Calculated properties

- HfZrO4 in P-4m2, -1.6% biaxial strain in the (001) plane: PET-MAD-S 1.6 (machine-learned potential) volume 10.9 Å³ per atom
- CuPt-ordered In0.5Ga0.5Sb in R3m, ε_[11-20] = +1%, uniaxial: DFT-r2SCAN (remark: doubtful: it includes the strain energy of another functional's geometry) energy relative to the unstrained cell 0.017 meV/atom
- SrCd2As2 in P-3m1: DFT-PBE (remark: without LO-TO splitting) highest zone-center phonon frequency 156 cm⁻¹
- fcc Ni, under biaxial strain of +0.75% in the (001) plane: DFT-r2SCAN net magnetic moment 0.72 μB per atom [measured: unstrained Ni (fcc, Fm-3m): saturation moment per atom 0.61 μB (298 K)]
- La2ScAlO6 in P4/mmm: PET-OMat-S (machine-learned potential) volume 12.3 Å³ per atom
- HfSiO4 in I41/amd, +1.12% shear strain between [100] and [001]: HSE06@PBE theoretical band gap 7.26 eV [measured: unstrained HfSiO4 (amorphous): band gap 6.0 eV]
- Mg2CdZnTe4 in Pm: DFT-PBE static dielectric constant 9.8
- α-MnTe in P63/mmc, ε_[1-100] = -0.5%, uniaxial: DFT-PBE lattice constant a 4.073 Å, lattice constant c 6.415 Å, density 6.557 g/cm³, mean distance to the nearest neighbour 2.845 Å, shortest distance from Te to its first shell of neighbours 2.845 Å, longest distance from Te to its first shell of neighbours 2.852 Å [measured: unstrained MnTe (hexagonal, P63/mmc): density 6 g/cm³ (298 K); unstrained MnTe (α, NiAs type, P63/mmc): a = 4.143 Å (293 K)]
- potassium silver oxide (KAgO) in R3m: MACE-MPA-0 (machine-learned potential) volume 20.7 Å³ per atom [measured: KAgO (I-4m2): volume 22.34 Å³/atom (diffraction)]
- calcium cadmium phosphide (CaCd2P2) in P-3m1, external pressure of 6 GPa: DFT-PBEsol theoretical band gap 1.14 eV [measured: CaCd2P2 (P-3m1) at ambient pressure: band gap 1.58 eV (powder, photoluminescence)]
- zirconium tungsten oxide (ZrWO5) in Pm: CHGNet 0.3.0 (machine-learned potential) volume 14.3 Å³ per atom
- potassium copper zirconium sulfide (KCuZrS3) in Cmcm, (100)-plane biaxial strain: +2%, cell clamped out of plane: CHGNet 0.3.0 (machine-learned potential) energy relative to the unstrained cell 3.960 meV/atom, mean in-plane stress, positive in tension 1.312 GPa